DFT results

Mg₄Ni₂U₂O₁₁ in I4/mmm, No. 139 was studied in r2SCAN+U, where its magnetic moment equals 0.00 μB/atom.

BaMo₆S₈ in R3̄, No. 148 was studied in PBEsol, where its magnetic moment equals 0.00 μB/atom.

cubic SrTiO3 in Pm-3m was studied in r2SCAN, where its ΔEf equals -3.45 eV atom⁻¹. As measured, it has a formation enthalpy of -1671 kJ/mol (298 K, Kubaschewski's thermochemical tables).

FeZn₃ in P6₃/mmc, No. 194 was studied in r2SCAN, where its ΔEf equals 0.03 eV atom⁻¹.

zircon-type yttrium phosphate was studied in G0W0@r2SCAN, where its lowest direct Eg^QP (G0W0 from r2SCAN) equals 9.25 eV and its energy difference between the lowest direct and fundamental quasiparticle gaps (G₀W₀, r²SCAN starting point) equals 0.03 eV. In experiments on it, the optical gap is 8.55 eV (powder, 7 K, exciton peak in VUV luminescence excitation spectrum).

Within r2SCAN, Na2SnGe2O7 in P-1 is found to have an average volume per atom of 12.9 Å3/atom.

Within r2SCANh, BaGe₂S₅ in P31m, No. 157 is found to have a ΔEf of -0.97 eV atom⁻¹.

Co2O(PO4) in P-1 was studied in r2SCAN+U, where its maximum local magnetic moment equals 2.49 Bohr magnetons, its μ0M equals 0.00 T and its energetic preference for ferromagnetism over the lowest-lying alternative ordering equals -2 meV per magnetic atom.